Calculated properties

PbFI (P4/nmm, No. 129) by DFT-PBEsol → Hill-averaged shear modulus G_H 12.11 GPa, Young's modulus (Voigt–Reuss–Hill average) 30.16 GPa, C11 59.71 GPa, C12 21.39 GPa, C13 13.59 GPa
A15 Mo₃Ge by DFT (r2SCAN) → volume 15.0 Å3/atom
Cu₃Pt (Pm-3m, No. 221), +2.4% uniaxial strain along [001] by RPBE → volume 13.5 Å3/atom
alpha-Sn (Fd-3m), +3% biaxial strain in the (001) plane by DFT-PBEsol → ρ 5.485 g/cm³, average nearest-neighbor distance 2.860 angstrom, minimum distance from Sn to its nearest neighbors 2.860 angstrom, longest Sn bond length in the first coordination shell 2.860 angstrom, strain perpendicular to the (001) plane -3.144 %; vs observed: unstrained Sn (gray tin, Fd-3m): density 5.75 g/cm³
VTaN₂ (Pmm2, No. 25) by r2SCAN+SOC → volume 9.7 Å3/atom
Cu3AsS4 (I-42m) by DFT-PBEsol (remark: without LO-TO splitting) → ω_max(Γ) 329 cm^-1
ordered ZnS₀.₅Se₀.₅ (P-4m2, No. 115), +4.5% biaxial strain in the (001) plane by PBE+D3(BJ) → theoretical minimum direct band gap 1.353 eV
TiSi₂C₃ (I-4m2, No. 119), +2% biaxial strain in the (001) plane by DFT-PBEsol → C13 131.7 GPa, C33 282.3 GPa, C44 81.41 GPa, strain energy per atom 8.825 meV atom⁻¹, mean biaxial stress (tension positive) 6.271 GPa, Poisson's ratio (Voigt–Reuss–Hill average) 0.293
Be (P6₃/mmc, No. 194), +1.2% uniaxial strain along [0001] by DFT (r2SCAN) → volume 8.0 Å3/atom; vs observed: unstrained Be (P63/mmc): volume 8.11 Å³/atom (diffraction)
MoWTaAs₃ (P3m1, No. 156) by DFT (r2SCAN) → theoretical bandgap 0.00 eV
delta-TiH₂ by DFT-PBE (remark: doubtful: the cell is unstable against strain in DFT) → C11 132.2 GPa, C12 153.2 GPa, C44 -6.30 GPa
hexagonal close-packed K by RPBE → ρ_0λ within the basal plane 20.95 10⁻¹⁶ Ω m², ρλ along the c-axis 20.79 10⁻¹⁶ Ω m²